crystal; symmetry; system; theory; result; experiment
shandite Co3In2S2; -; -; BLYP; average volume per atom 17.3 A^3/atom; volume = 15.93 Å³/atom (diffraction)
ordered Hg0.8Zn0.2S; R3m, no. 160; biaxial ε∥ = -2.4%, (10-10) plane; MACE-MPA-0 (machine-learned potential); "strain energy per atom 6.878 meV per atom; ⟨σ∥⟩ (tension positive) -1.780 GPa"; -
Ba3Al2TiO8 (barium aluminum titanium oxide); Cm, no. 8; biaxial ε∥ = -1%, (001) plane; DFT (PBEsol); "length of lattice vector a 14.13 angstrom; b-axis lattice constant 3.787 angstrom; unit-cell parameter c 7.943 angstrom; density 5.248 g cm⁻³; average nearest-neighbor distance 1.974 angstrom; d_min(O–first shell) 1.760 angstrom"; -
Cu4NH; P-43m; -2.4% biaxial strain in the (001) plane; PET-OMat-S (machine-learned potential); lowest zone-centre optic mode frequency (negative when imaginary) 70.72 cm^-1; -